ZrV2S5 (space group C2/m) by r2SCAN+rVV10 → largest atom-resolved magnetic moment 1.74 μ_B, saturation magnetisation μ_0M_s 0.00 T, energy by which FM order is favored over the best competing order -17 meV per magnetic atom
Ni2AlZr2N5 (space group R3m) by r2SCAN (remark: the magnetic order is undecided) → largest atom-resolved magnetic moment 1.48 μ_B, saturation magnetisation μ_0M_s 0.40 T, absolute DOS spin polarization at EF 100 %, energy by which FM order is favored over the best competing order 1 meV per magnetic atom
NiScRhO5 (space group P3c1) by r2SCAN+U → largest atom-resolved magnetic moment 1.59 μ_B, saturation magnetisation μ_0M_s 0.00 T, absolute DOS spin polarization at EF 100 %
V2CuSn (space group P4/mmm) by r2SCAN → largest atom-resolved magnetic moment 1.30 μ_B, saturation magnetisation μ_0M_s 0.00 T, absolute DOS spin polarization at EF 0.00 %
BiCd2Mn2InTe4 (space group Imm2) by r2SCAN+rVV10 → largest atom-resolved magnetic moment 4.36 μ_B, saturation magnetisation μ_0M_s 0.00 T, energy by which FM order is favored over the best competing order -55 meV per magnetic atom
Ti3Mo2Mn4Al3C6 (space group Cmcm) by PBEsol → largest atom-resolved magnetic moment 0.91 μ_B, saturation magnetisation μ_0M_s 0.00 T, absolute DOS spin polarization at EF 0.00 %, energy by which FM order is favored over the best competing order -18 meV per magnetic atom
TiNbNi2 (space group Pm) by r2SCAN → largest atom-resolved magnetic moment 0.25 μ_B, saturation magnetisation μ_0M_s 0.00 T, absolute DOS spin polarization at EF 0.00 %
manganese tungstate (MnWO4) (space group I41md) by r2SCAN+U → largest atom-resolved magnetic moment 4.05 μ_B, saturation magnetisation μ_0M_s 0.00 T, energy by which FM order is favored over the best competing order -12 meV per magnetic atom; vs experiment: MnWO4 (P2/c): ordered moment 4.6 μB (for Mn, at a low temperature, by neutron powder diffraction, on a polycrystal)
TaMoO4 (space group I41md) by r2SCAN+U → largest atom-resolved magnetic moment 1.70 μ_B, saturation magnetisation μ_0M_s 0.00 T, energy by which FM order is favored over the best competing order -11 meV per magnetic atom
Nb4MnC2 (space group Cmcm) by r2SCAN → largest atom-resolved magnetic moment 2.56 μ_B, saturation magnetisation μ_0M_s 0.00 T, absolute DOS spin polarization at EF 0.00 %, energy by which FM order is favored over the best competing order -16 meV per magnetic atom
Fe8Ti3O18 (space group P3) by r2SCAN+U → largest atom-resolved magnetic moment 3.93 μ_B, saturation magnetisation μ_0M_s 0.00 T, energy by which FM order is favored over the best competing order -191 meV per magnetic atom
FeScTiO5 (space group P21/c) by r2SCAN+U → largest atom-resolved magnetic moment 3.84 μ_B, saturation magnetisation μ_0M_s 0.00 T, energy by which FM order is favored over the best competing order -135.5 meV per magnetic atom
CuHfO3 (space group P21) by r2SCAN → largest atom-resolved magnetic moment 0.60 μ_B, saturation magnetisation μ_0M_s 0.00 T, energy by which FM order is favored over the best competing order -32 meV per magnetic atom
RhVS4 (space group P4122) by r2SCAN+rVV10 (remark: the magnetic order is undecided) → largest atom-resolved magnetic moment 0.09 μ_B, saturation magnetisation μ_0M_s 0.00 T, absolute DOS spin polarization at EF 45 %, energy by which FM order is favored over the best competing order 0.3 meV per magnetic atom
ZrFeSn2 (space group Pmma) by r2SCAN (remark: the magnetic order is undecided) → largest atom-resolved magnetic moment 2.88 μ_B, saturation magnetisation μ_0M_s 0.39 T, absolute DOS spin polarization at EF 24 %, energy by which FM order is favored over the best competing order 0.0 meV per magnetic atom
CoPd7Ga4 (space group Pm) by r2SCAN → largest atom-resolved magnetic moment 1.82 μ_B, saturation magnetisation μ_0M_s 0.00 T, absolute DOS spin polarization at EF 0.00 %, energy by which FM order is favored over the best competing order -6 meV per magnetic atom
FeB2 (space group P63/mmc) by r2SCAN → largest atom-resolved magnetic moment 0.90 μ_B, saturation magnetisation μ_0M_s 0.00 T, absolute DOS spin polarization at EF 0.00 %, energy by which FM order is favored over the best competing order -24 meV per magnetic atom
Mn3Pd5 (space group Cmmm) by r2SCAN → largest atom-resolved magnetic moment 4.16 μ_B, saturation magnetisation μ_0M_s 0.42 T, absolute DOS spin polarization at EF 4 %, energy by which FM order is favored over the best competing order -82 meV per magnetic atom; vs experiment: ordered moment 3.4 μB (orthorhombic, powder, for Mn, other of two inequivalent Mn sites, neutron diffraction)
Mn3Ni24Ge5 (space group P4/mmm) by r2SCAN (remark: the magnetic order is undecided) → largest atom-resolved magnetic moment 3.55 μ_B, saturation magnetisation μ_0M_s 0.58 T, absolute DOS spin polarization at EF 45 %, energy by which FM order is favored over the best competing order 0.0 meV per magnetic atom
GaMo3N5 (space group Cmcm) by r2SCAN (remark: the magnetic order is undecided) → largest atom-resolved magnetic moment 0.95 μ_B, saturation magnetisation μ_0M_s 0.00 T, absolute DOS spin polarization at EF 0.00 %, energy by which FM order is favored over the best competing order -4 meV per magnetic atom
LiFeGe (space group P21/m) by r2SCAN → largest atom-resolved magnetic moment 2.72 μ_B, saturation magnetisation μ_0M_s 0.00 T, absolute DOS spin polarization at EF 0.00 %, energy by which FM order is favored over the best competing order -15 meV per magnetic atom
V2Pd2Pt (space group Immm) by r2SCAN → largest atom-resolved magnetic moment 1.52 μ_B, saturation magnetisation μ_0M_s 0.00 T, absolute DOS spin polarization at EF 0.00 %, energy by which FM order is favored over the best competing order -114 meV per magnetic atom
manganese dioxide (MnO2) (space group I4/m) by r2SCANh → largest atom-resolved magnetic moment 2.53 μ_B, saturation magnetisation μ_0M_s 0.00 T, energy by which FM order is favored over the best competing order -30 meV per magnetic atom; vs experiment: MnO2 (rutile, P42/mnm): ordered moment 2.34 μB (for Mn, neutron scattering)
Co2O(AsO4) (space group C2/c) by r2SCAN → largest atom-resolved magnetic moment 2.75 μ_B, saturation magnetisation μ_0M_s 0.00 T, energy by which FM order is favored over the best competing order -129 meV per magnetic atom
KCrTeSe (space group F-43m) by r2SCAN+rVV10 → largest atom-resolved magnetic moment 3.18 μ_B, saturation magnetisation μ_0M_s 0.34 T, energy by which FM order is favored over the best competing order 23 meV per magnetic atom
Sc2Re (space group I4/mcm) by r2SCAN (remark: the magnetic order is undecided) → largest atom-resolved magnetic moment 0.07 μ_B, saturation magnetisation μ_0M_s 0.06 T, absolute DOS spin polarization at EF 4 %, energy by which FM order is favored over the best competing order 1 meV per magnetic atom
InCrO3 (space group R3c) by r2SCAN → largest atom-resolved magnetic moment 2.42 μ_B, saturation magnetisation μ_0M_s 0.00 T, energy by which FM order is favored over the best competing order -1 meV per magnetic atom; vs experiment: InCrO3 (Pnma): ordered moment 2.5 μB (for Cr, at 1.5 K, by neutron diffraction, on a polycrystal)
Cd3IrO6 (space group R-3) by HSE06 → largest atom-resolved magnetic moment 1.26 μ_B, saturation magnetisation μ_0M_s 0.00 T, energy by which FM order is favored over the best competing order -36 meV per magnetic atom
Sc3MgSi (space group Cmce) by r2SCAN (remark: the magnetic order is undecided) → largest atom-resolved magnetic moment 0.41 μ_B, saturation magnetisation μ_0M_s 0.15 T, absolute DOS spin polarization at EF 18 %, energy by which FM order is favored over the best competing order 1 meV per magnetic atom
Cu15O12(AsO4)2 (space group P-1) by r2SCAN → largest atom-resolved magnetic moment 0.65 μ_B
Mg5Rh(CN2)6 (space group C2/m) by r2SCAN → largest atom-resolved magnetic moment 0.61 μ_B, saturation magnetisation μ_0M_s 0.00 T, energy by which FM order is favored over the best competing order -9.5 meV per magnetic atom
Be4MnO5 (space group Pmn21) by r2SCAN+U → largest atom-resolved magnetic moment 3.91 μ_B, saturation magnetisation μ_0M_s 0.00 T, energy by which FM order is favored over the best competing order -223 meV per magnetic atom